First-principles data

Task: estimate the r2SCAN+D3(BJ) result for RhNi3Se8 [P-3m1].
Answer: unit-cell edge length a 7.163 angstrom, lattice constant c 4.953 angstrom, calculated density 6.872 g/cc, nearest-neighbor distance averaged over all atoms 2.390 angstrom and mean interlayer spacing ⟨d⟩ 4.953 angstrom

Q: What does DFT (LDA) give for MnO4Rb [Pnma, No. 62] (remark: doubtful: it includes the strain energy of another functional's geometry)?
A: The ΔHf is -1.69 eV/atom.

Q: What does DFT-PBEsol give for osmium incorporated on the iron sublattice (site 2 of 3) in Fe6GaSi [P4/mmm, No. 123] (dopant: Os, 16.7%)?
A: The density of states within about 0.4 eV of the Fermi energy is 1.121 states/eV per atom, the DOS spin polarization near EF is 12.63 %, the M_tot per cell is 8.434 Bohr magnetons and the largest on-site spin moment is 2.353 Bohr magnetons.

Task: estimate the DFT-PBEsol result for Fe substituting for Pt in A15 V3Pt [Pm-3n] (1 in 8).
Answer: substitutional energy 0.79 eV

Q: What does DFT-PBEsol give for the (001) CeGeTi surface [P4/nmm, No. 129] (film thickness 15.5 Å)?
A: The nearest-neighbor distance averaged over all atoms is 2.780 angstrom, the separation of the film's two opposite outermost atomic planes is 13.05 angstrom and the minimum nearest-neighbour distance is 2.677 angstrom.

Q: What does MACE-MPA-0 (machine-learned potential) give for BaHNSr [Cm, No. 8]?
A: The transverse wave speed cT in a polycrystalline solid is 1.944 km/s and the Debye temperature ΘD from the average sound velocity is 230.0 K.

Q: What does DFT-HSE06 give for cobalt incorporated on the nickel sublattice in Ge3NiSr [I4mm, No. 107] (1-in-5 replacement)?
A: The density of states within about 0.4 eV of the Fermi energy is 0.274 states/eV per atom.

Task: estimate the PET-OMat-S (machine-learned potential) result for MgSnZr6 [P-6m2, No. 187].
Answer: bulk modulus K 93 GPa

Task: estimate the HSE12s result for the (0001) Ag3InZn3 surface [P63/m, No. 176] (film thickness 11.6 Å).
Answer: workfunction 4.47 eV

Task: estimate the DFT-HSE06 result for Y2VO5 [C2/c].
Answer: theoretical largest energy gap near the Fermi level 2.775 eV, theoretical energy gap between occupied and unoccupied states 2.775 eV and largest on-site spin moment 0.769 Bohr magnetons

Task: estimate the PET-OMAD-S (machine-learned potential) result for AsSc4SeTe3 [Cm, No. 8].
Answer: VRH shear modulus G 38.70 GPa, VRH Young's modulus 94.62 GPa, highest Γ-point phonon frequency of the simulation cell 250.9 cm-1, enthalpy of mixing ΔH_mix from the I4/m end members Sc4AsSe4 and Sc4AsTe4 16.94 meV per atom, VRH Poisson's ratio 0.222 and longitudinal acoustic velocity (polycrystalline average) 4.496 km/s

Q: What does MS1 give for MoS5SeTa2 [Cm, No. 8] (remark: doubtful: it includes the strain energy of another functional's geometry)?
A: The ΔHf is -0.89 eV/atom.

Task: estimate the DFT-HSE06 result for lead incorporated on the titanium sublattice in Ruddlesden–Popper O7Sr3Ti2 [I4/mmm, No. 139] (1-in-4 replacement).
Answer: theoretical largest energy gap near the Fermi level 3.612 eV and theoretical energy gap between occupied and unoccupied states 3.612 eV
As measured, undoped O7Sr3Ti2 (I4/mmm) has a band gap of 3.22 eV (powder, photoelectrochemical photocurrent spectrum).

Q: What does DFT-PBEsol give for the (001) InNi4Sn6 surface [I-42m, No. 121] (film thickness 9.4 Å)?
A: The theoretical bandgap energy is 0.00 eV.

Task: estimate the r2SCAN+SOC result for the neutral titanium vacancy (site 3 of 3) in InIr4Ti3 [P4/mmm, No. 123] (periodic cell with 32 atoms).
Answer: density of states within about 0.4 eV of the Fermi energy 0.502 states/eV per atom

Task: estimate the DFT-PBEsol result for the (100) Ir2Si2Sr surface [I4/mmm, No. 139] (film thickness 4.1 Å).
Answer: surface energy 1.82 J/m2

Q: What does DFT-r2SCAN give for a neutral W-on-Ta antisite in TaW6Al [P4/mmm] (32-atom cell)?
A: The density of states within about 0.4 eV of the Fermi energy is 0.649 states/eV per atom.

Task: estimate the DFT-HSE06 result for Cl substituting for S in AgCuCdSiS4 [I-4] (1 in 16).
Answer: theoretical largest energy gap near the Fermi level 1.846 eV and theoretical energy gap between occupied and unoccupied states 0.000 eV

Task: estimate the DFT-r2SCAN result for bismuth incorporated on the hafnium sublattice in Ag2CsHfRbSe4 [P2, No. 3] (1-in-4 replacement).
Answer: unit-cell edge length a 6.357 angstrom, b-axis length 6.315 angstrom, lattice constant c 7.737 angstrom, average distance from the dopant site to its 4 nearest neighbors 2.714 angstrom and volume change per atom 1.410 %

Q: What does DFT-HSE06 give for the (010) GeLaRh surface [C2/m, No. 12] (film thickness 8.8 Å) (remark: doubtful: it includes the strain energy of another functional's geometry)?
A: The surface energy is 1.44 J/m2.

Q: What does DFT-HSE06 give for Li2MgBr4 [Cmmm]?
A: The unit-cell edge length a is 7.825 angstrom, the b-axis length is 11.05 angstrom and the lattice constant c is 3.863 angstrom.
In the lab, Li2MgBr4 (Cmmm) shows a = 7.779, b = 11.043, c = 3.865 Å (318 K, neutron powder diffraction, on the paper's own axes).

Q: What does DFT-PBEsol give for a neutral He interstitial in KAs4O6Br [P6/mmm] (36-atom cell)?
A: The theoretical largest energy gap near the Fermi level is 3.070 eV and the theoretical energy gap between occupied and unoccupied states is 3.070 eV.

Q: What does r2SCAN+SOC give for carbon incorporated on the nitrogen sublattice in Ge3NTi5 [P63/mcm, No. 193] (1-in-4 replacement)?
A: The density of states within about 0.4 eV of the Fermi energy is 0.547 states/eV per atom.

Task: estimate the DFT-PBEsol result for aluminum incorporated on the cobalt sublattice (next to 6 Co, 2 Ni and 4 Ru) in Co2NiRu [Pmm2, No. 25] (1-in-16 replacement).
Answer: density of states within about 0.4 eV of the Fermi energy 1.253 states/eV per atom, DOS spin polarization near EF -12.66 %, M_tot per cell 25.81 Bohr magnetons and largest on-site spin moment 1.607 Bohr magnetons

Q: What does DFT-r2SCAN give for BaSrIr2Rh4In8 [P2/m]?
A: The ΔHf is -0.41 eV/atom.

Q: What does DFT-HSE06 give for lutetium incorporated on the yttrium sublattice (site 2 of 2) in CaO6Y2Zr [R3, No. 146] (1-in-8 replacement) (remark: doubtful: it includes the strain energy of another functional's geometry)?
A: The substitutional energy is 0.22 eV.

Task: estimate the SevenNet-0 (machine-learned potential) result for MoPt4Rh4 [I4/mmm, No. 139].
Answer: atomic volume 15.1 Å^3/atom

Q: What does DFT-r2SCAN give for a neutral platinum antisite on the niobium site (site 2 of 6) in Nb14PtSn [Cmmm, No. 65] (32-atom cell, chemical potentials of the pure elements)?
A: The formation enthalpy is -1.46 eV.

Task: estimate the r2SCAN+rVV10 result for the neutral yttrium vacancy in a sheet of BrHIY (periodic cell with 36 atoms) (remark: doubtful).
Answer: VBM depth below vacuum 6.07 eV

Q: What does DFT-HSE06 give for the (10-10) Co4IrPt surface [P-3m1, No. 164] (film thickness 4.5 Å)?
A: The density of states within about 0.2 eV of the Fermi energy is 0.264 states/eV per atom, the DOS spin polarization near EF is -0.35 % and the largest on-site spin moment is 2.322 Bohr magnetons.

Task: estimate the BLYP result for aluminum incorporated on the tin sublattice (site 2 of 4) in Au6CuInSn8 [P-3m1, No. 164] (1-in-24 replacement) (remark: doubtful: it includes the strain energy of another functional's geometry).
Answer: substitutional energy -0.71 eV

Q: What does v2-sregTM give for the neutral rhodium vacancy in NbPtRhRu [Pmmm, No. 47] (periodic cell with 32 atoms)?
A: The density of states within about 0.4 eV of the Fermi energy is 0.659 states/eV per atom.